HSE06 gives CaPdO3 (space group P6322) a cell volume per atom of 13.6 Å³ per atom.
r²SCAN+rVV10 gives Sc2NbPt6Ni3 (space group C2/m) a cell volume per atom of 14.5 Å³ per atom.
MACE-MPA-0 (machine-learned potential) predicts that Mg3Ga (space group I4/mmm) has a cell volume per atom of 21.0 Å³ per atom.
r2SCAN predicts that In4Ga3P3As4 (space group R3m) has a cell volume per atom of 24.9 Å³ per atom.
rMS-RPBEl gives AsIn2P (space group #8) a cell volume per atom of 27.7 Å³ per atom.
As measured, O2Zr (P21/c) at ambient pressure has a volume of 11.88 Å³/atom (diffraction). rigid-ion Morse (force field) gives rutile-type O2Zr (at a pressure of 8 GPa) a cell volume per atom of 12.4 Å³ per atom.
r²SCAN-L gives Ag2CaIn (space group #225) a cell volume per atom of 21.9 Å³ per atom.
PET-MAD-S 1.6 (machine-learned potential) gives ZrAl3-type Pd3In (space group I4/mmm) (+1% biaxial strain in the (100) plane) a cell volume per atom of 16.1 Å³ per atom.
optB88-vdW gives Nb4W5 (space group #164) a cell volume per atom of 16.9 Å³ per atom.
PBEsol predicts that MgTiZn (space group P4/nmm) has a cell volume per atom of 17.2 Å³ per atom.
r2SCAN gives Hg2STe (space group #115) ((001) in-plane biaxial strain of +2%) a cell volume per atom of 30.9 Å³ per atom.
PBEsol gives SSe2Sn2Zn (space group #156) a cell volume per atom of 29.5 Å³ per atom.
Experimentally, unstrained Pd2Ta (Immm) has a volume of 15.36 Å³/atom (diffraction). HSE06 gives Pd2Ta (space group #63) ((001) in-plane biaxial strain of -0.8%) a cell volume per atom of 15.5 Å³ per atom.
r2SCAN gives CN3Nb3Ta (space group #99) a cell volume per atom of 10.9 Å³ per atom.
In experiments on AuY (Pm-3m), the volume is 22.54 Å³/atom (diffraction). PET-OMAD-S (machine-learned potential) predicts that B2 AuY (space group #221) has a cell volume per atom of 22.3 Å³ per atom.
r2SCAN predicts that Ga2La3 (space group #139) has a cell volume per atom of 28.4 Å³ per atom.
TM gives OSb2Sr4 (space group #107) (remark: doubtful) a cell volume per atom of 30.2 Å³ per atom.
PBEsol predicts that Au4PdSr (space group #187) has a cell volume per atom of 20.1 Å³ per atom.
Experiment gives unstrained CdS (F-43m) a volume of 24.81 Å³/atom (diffraction). PET-MAD-S 1.6+D3(BJ) (machine-learned potential) gives rock-salt CdS (space group #225) (+0.5% uniaxial strain parallel to [110]) a cell volume per atom of 19.9 Å³ per atom.
r2SCAN gives GaHfPtRh (space group #119) a cell volume per atom of 15.7 Å³ per atom.
LDA gives SnGe3SeTe3 (space group Pm) (-1% biaxial strain in the (001) plane) a cell volume per atom of 26.2 Å³ per atom.
r²SCAN+rVV10 predicts that NiRuSn2V2 (space group #122) has a cell volume per atom of 17.1 Å³ per atom.
r2SCAN predicts that Cd2Mg2O5Zn (space group #44) has a cell volume per atom of 13.4 Å³ per atom.
LDA predicts that HgSe4Zn3 (space group #156) has a cell volume per atom of 23.3 Å³ per atom.